Measurements on Mo2S3 (P21/m) find a volume of 16.48 Å³/atom (diffraction). SCAN gives monoclinic Mo2S3 (space group P21/m) an average volume per atom of 16.6 A^3/atom.
HSEsol gives RbBi2 (space group Fd-3m) an average volume per atom of 35.9 A^3/atom.
In experiments on F6Li2Zr (P-31m), the volume is 11.09 Å³/atom (diffraction). RPBE predicts that trigonal F6Li2Zr has an average volume per atom of 12.3 A^3/atom.
DFT-r2SCAN predicts that rhombohedral BiSbSe2Te (space group R3m) has an average volume per atom of 31.2 A^3/atom.
Measurements on BaCuO5Y2 (Pnma) find a volume of 13.67 Å³/atom (diffraction). PBE0 predicts that orthorhombic BaCuO5Y2 (space group Pnma) has an average volume per atom of 13.6 A^3/atom.
Measurements on Al2Co3O12Si3 (Ia-3d) find a volume of 9.40 Å³/atom (diffraction). DFT-r2SCAN predicts that cubic Al2Co3O12Si3 (space group Ia-3d) has an average volume per atom of 9.4 A^3/atom.
Experiment gives BaO2 (I4/mmm) a volume of 16.52 Å³/atom (diffraction). r2SCAN0 gives tetragonal BaO2 (space group I4/mmm) an average volume per atom of 16.4 A^3/atom.
BLYP predicts that tetragonal AgTi2 (space group I4/mmm) has an average volume per atom of 18.1 A^3/atom.